YAgS2 (C2/m)
functional: PET-OMAD-S (machine-learned potential)
E$_{form}$: -1.4 eV atom⁻¹

WSi$_4$C$_5$ (R3m, No. 160)
functional: vdW-DF2
remark: doubtful: it includes the strain energy of another functional's geometry
E$_{form}$: 0.0 eV atom⁻¹

Pt$_4$SnS$_4$Se$_6$ (P3m1, No. 156)
functional: HSE06+D3(BJ)
remark: doubtful: it includes the strain energy of another functional's geometry
E$_{form}$: -0.5 eV atom⁻¹

PbCs$_2$O$_2$ (P$\bar{1}$, No. 2)
functional: optB88-vdW
remark: doubtful: it includes the strain energy of another functional's geometry
E$_{form}$: -1.5 eV atom⁻¹

Cs$_2$S$_5$ (C2/m, No. 12)
functional: PBEsol
E$_{form}$: -0.6 eV atom⁻¹

CrScO$_4$ (I4$_1$/amd, No. 141), spins ferromagnetic
functional: r2SCAN
E$_{form}$: -2.7 eV atom⁻¹

C$_{14}$H$_8$Te$_2$ (P2$_1$/c, No. 14)
functional: r2SCAN+D3(BJ)
E$_{form}$: 0.1 eV atom⁻¹

In$_2$CoIr (P4/mmm, No. 123)
functional: PBEsol
E$_{form}$: 0.0 eV atom⁻¹

Al$_3$In$_3$S$_2$Te$_4$ (Cm, No. 8)
functional: rev-vdW-DF2
E$_{form}$: -0.4 eV atom⁻¹

BaPbSn2O6 (Pmm2)
functional: LDA
remark: doubtful: it includes the strain energy of another functional's geometry
E$_{form}$: -2.1 eV atom⁻¹

NpSe2 (P4/nmm)
functional: r2SCAN
E$_{form}$: -1.6 eV atom⁻¹

Al$_5$ZnSc$_6$ (Cmmm, No. 65)
functional: BEEF-vdW
remark: doubtful: it includes the strain energy of another functional's geometry
E$_{form}$: -0.4 eV atom⁻¹

Bi$_2$BaO$_4$ (Fd$\bar{3}$m, No. 227)
functional: r2SCAN
E$_{form}$: -1.7 eV atom⁻¹

Al$_5$Ti$_4$Cu (P4/mmm, No. 123)
functional: HSE06
E$_{form}$: -0.4 eV atom⁻¹

AlIn$_3$P$_3$As (Pmm2, No. 25)
functional: PBEsol
E$_{form}$: -0.3 eV atom⁻¹

tetradymite-type Bi$_2$SeTe$_2$
functional: optB88-vdW
E$_{form}$: -0.3 eV atom⁻¹
lab value: formation enthalpy -102 kJ/mol, or -0.211 eV per atom (at 298 K, by electromotive force measurements)